Computed values

r2SCAN gives the orthorhombic Er₃Pt(031) surface (Pnma, orthorhombic) an electron work function of 3.39 eV.

r²SCAN+U gives triclinic Ca₆YMn(BO₃)₆ (P1̄, triclinic) (remark: without scattering by spins) a κ_ph,a (300 K, r2SCAN+U BTE) of 1.19 W/m-K, a b-axis lattice thermal conductivity κ_l at T = 300 K from Boltzmann transport theory at the r²SCAN+U level of 1.28 W/m-K, a phonon thermal conductivity in the c direction at 300 K from the BTE with r2SCAN+U force constants of 1.15 W/m-K, a phonon thermal conductivity κ_ph in the direction where it is highest, from the Boltzmann equation with r2SCAN+U at 300 K of 1.41 W/m-K and an average κ_L at 300 K without isotope scattering (r2SCAN+U, phonon BTE) of 1.26 W/m-K.

DD-RSH-CAM with spin-orbit coupling gives trigonal Ca₆N₃I₂Br (P3̄m1, trigonal) a calculated lowest direct band-to-band transition energy minus band gap in DD-RSH-CAM of 0.00 eV.

r2SCAN predicts that rhombohedral Nb₃Mo₁₃ (R3̄m, rhombohedral) has an E_form of -0.06 eV atom⁻¹.

r²SCAN+U gives monoclinic ZnCoSi₂O₆ (C2/c, monoclinic) a calculated lowest direct bandgap of 3.72 eV.

r2SCAN gives cubic Fe₁₃Ga₃ (Pm3̄m, cubic) an average interband ε_2 from 800 to 2500 nm of 35.1, a volume-normalized absorption cross-section of a small spherical particle in water, averaged over λ = 700–1350 nm of 5.8 μm² per μm³ and a volume-normalized absorption cross-section of a small spherical particle in water, averaged over λ = 400–700 nm of 16.4 μm² per μm³.

r²SCAN, from the elastic constants predicts that rhombohedral Sr₆CdZr(BO₃)₆ (R3̄, rhombohedral) has a polycrystalline longitudinal sound velocity of 5.45 km/s, a transverse elastic wave velocity v_t of the polycrystalline material of 3.05 km/s and an elastic Debye temperature of 431 K.

r²SCAN+rVV10 gives orthorhombic CaY₃Pt₂ (Pmc2₁, orthorhombic) a density of 7.70 g/cm^3, an E_hull (compound itself excluded from the hull) of 19 meV atom⁻¹, a crystal binding energy relative to isolated atoms of 5.50 eV atom⁻¹ and a density of states at the Fermi level of 0.95 per eV per atom.

r2SCAN predicts that orthorhombic Y₂FeSbO₇ (Imma, orthorhombic) has an E_form of -2.71 eV atom⁻¹.

strained cells' stresses (r²SCAN) predicts that monoclinic Cd₄GeS₆ (Cc, monoclinic) has an input longitudinal modulus for the AMSET calculation of 65 GPa.

r2SCAN predicts that cubic VCo₇ (Fm3̄m, cubic) has a G of 104 GPa and a Young modulus of 262 GPa.

r²SCAN+rVV10 gives cubic Cs₂HgAsBr₆ (Fm3̄m, cubic) a Drude plasma frequency for E ∥ a of 2.74 eV, an intraband plasma frequency for b-axis polarisation of 2.74 eV, an ω_p,c of 2.74 eV and a maximum plasma frequency over all directions of 2.74 eV.

r²SCAN+rVV10 gives stannite CuZn2InS4 (I-42m) an atomic volume of 20.1 Å³/atom.

r²SCAN+rVV10 gives SbO(PO4) (C2/c) a frequency of the lowest Γ-point optical mode of 63 cm-1 and a highest zone-centre phonon wavenumber with the longitudinal-optical (LO) correction of 1203 cm-1.

r²SCAN with the coupling to phonons gives Sc2NiGaGe5 (Amm2) a Sommerfeld coefficient γ (r2SCAN, SOC-corrected where applicable) of 10.80 mJ/(mol K²).

HSE06 predicts that tetragonal Rb₄ZrTe₄ (P4₂/nmc, tetragonal) has a lattice thermal conductivity along the most conductive direction at 300 K from the Boltzmann transport equation with HSE06 of 0.35 W/m-K.

r2SCAN predicts that orthorhombic In₅P₃Te₃ (Pmm2, orthorhombic) has an atomic volume of 30.4 Å³/atom.

r2SCAN predicts that orthorhombic La₃InO₆ (Cmc2₁, orthorhombic) has a lattice thermal conductivity κ_a at 300 K from r2SCAN BTE calculations of 2.99 W/m-K, a lattice thermal conductivity along the b axis at 300 K (BTE, r2SCAN) of 2.63 W/m-K, a r2SCAN BTE lattice thermal conductivity along c at 300 K of 3.88 W/m-K, a phonon MFP at 50% of cumulative κ_L at 300 K from the Boltzmann transport equation with r2SCAN of 45.6 nm, an isotopically pure average lattice thermal conductivity at 300 K (r2SCAN, BTE) of 3.17 W/m-K and a four-phonon scattering fraction for heat-carrying modes at 300 K from the Boltzmann transport equation with r2SCAN of 6.8 %.

r2SCAN predicts that face-centered cubic Zn has an atomic volume of 14.3 Å³/atom. Measurements on Zn (P63/mmc) find a volume of 15.21 Å³/atom (diffraction).

Boltzmann equation in r²SCAN, with Se's mass set to 127.6 predicts that Li2EuSiSe4 (I-42m) (temperature: 300, mass of: Se, mass: 127.6) (remark: without scattering by spins) has a κ_L along b at 300 K (r2SCAN, phonon BTE, modified mass for one element) of 2.25 W/m-K and a c-axis lattice thermal conductivity at 300 K from the Boltzmann transport equation in r2SCAN with the atomic mass of one element altered of 1.77 W/m-K.

an NMR calculation (GIPAW in PBEsol) gives tetragonal MgAl₂GeN₄ (I4̄2m, tetragonal) (element: Mg) a largest magnetic shielding span of magnesium-25 of 7.6 ppm.

r2SCAN gives Co3PtO6 (P2/m) a net magnetization of 0.10 μB/atom.

r²SCAN+rVV10 gives tetragonal Dy₅SnSe₄ (I4/m, tetragonal) a K_0 of 82 GPa.

r²SCAN+U predicts that orthorhombic Li₂MnGeO₄ (Pmn2₁, orthorhombic) has a K_0 of 88 GPa.